DFT results

B3LYP predicts that strontium incorporated on the yttrium sublattice (Sr_Y) (site 2 of 4) in Y4Sc3InN8 in Imm2 (on 1 of 8 sublattice sites) (remark: doubtful: the cells may differ in a second way, such as a distortion that only some of them made, so their differences needn't come from the stated change) has a computed largest energy gap near the Fermi level of 1.251 eV and a computed gap between the highest occupied and lowest unoccupied levels of 0.000 eV.

r²SCAN+rVV10 predicts that ordered In0.125Ga0.875N in Pm has a computed largest energy gap near the Fermi level of 1.702 eV and a computed gap between the highest occupied and lowest unoccupied levels of 1.702 eV.

HSE06 hybrid DFT gives iridium incorporated on the indium sublattice (Ir_In) in delafossite AgInO2 in R-3m (on 1 of 7 sublattice sites) (remark: doubtful) a computed largest energy gap near the Fermi level of 0.972 eV. Measurements on AgInO2 (R-3m) find an optical gap of 2.1 eV (from a Tauc plot, at an unstated temperature, by diffuse reflectance, on a powder).

DD-PBE0 gives yttrium incorporated on the zirconium sublattice (Y_Zr) (4-fold site) in ordered Zr0.75Ti0.25O2 in Fmm2 (on 1 of 6 sublattice sites) (remark: doubtful: the moment doesn't fit the electron count, so bands are partly filled on this k-mesh) a computed largest energy gap near the Fermi level of 4.190 eV, a computed gap between the highest occupied and lowest unoccupied levels of 0.000 eV, a net spin magnetisation per cell of 0.750 μB and a highest spin moment of any atom of 0.124 μB.

r2SCAN meta-GGA gives a neutral He interstitial in VAl2Cl8 in C2/c (44-atom cell) a computed largest energy gap near the Fermi level of 2.683 eV and a computed gap between the highest occupied and lowest unoccupied levels of 2.683 eV.

HSE06 hybrid DFT predicts that a neutral Sb vacancy in LaPtSbO6 in P312 (54-atom cell) has a computed largest energy gap near the Fermi level of 2.298 eV, a computed gap between the highest occupied and lowest unoccupied levels of 0.371 eV, a net spin magnetisation per cell of 1 μB and a highest spin moment of any atom of 0.153 μB.

mBJ gives a neutral strontium vacancy defect (Vac_Sr) in LiSrP in P6_3/mmc (periodic cell with 24 atoms) a computed largest energy gap near the Fermi level of 1.829 eV and a computed gap between the highest occupied and lowest unoccupied levels of 0.000 eV.

HSE06 hybrid DFT gives Ge substituting for As in K2Ca2PAs in P4mm (1 in 4) a computed largest energy gap near the Fermi level of 1.104 eV, a computed gap between the highest occupied and lowest unoccupied levels of 0.000 eV, a net spin magnetisation per cell of 1 μB and a highest spin moment of any atom of 0.463 μB.

r2SCAN meta-GGA predicts that Hg3Zn5S3Se5 in P3m1 has a computed largest energy gap near the Fermi level of 0.353 eV and a computed gap between the highest occupied and lowest unoccupied levels of 0.353 eV.

r²SCAN+rVV10 predicts that Mg substituting for Se (site 2 of 2) in GaSe in P-6m2 (1 in 16) has a computed largest energy gap near the Fermi level of 0.336 eV and a computed gap between the highest occupied and lowest unoccupied levels of 0.000 eV. In the lab, undoped GaSe (P-6m2) shows a band gap of 2.03 eV (300 K, quoted from Bube 1960).

HSE06 hybrid DFT gives a neutral fluorine vacancy defect (Vac_F) (next to 1 H and 1 Mn) in K2H2MnOF5 in P2_1/m (periodic cell with 44 atoms) (remark: not the ground state; doubtful: the result may owe much to the strain of another method's geometry) a computed largest energy gap near the Fermi level of 1.414 eV and a computed gap between the highest occupied and lowest unoccupied levels of 0.539 eV.

HSE06+D3(BJ) predicts that Bi substituting for Te in SnTeS4 in Pmn21 (1 in 4) (remark: doubtful) has a computed largest energy gap near the Fermi level of 0.794 eV and a net spin magnetisation per cell of 1 μB.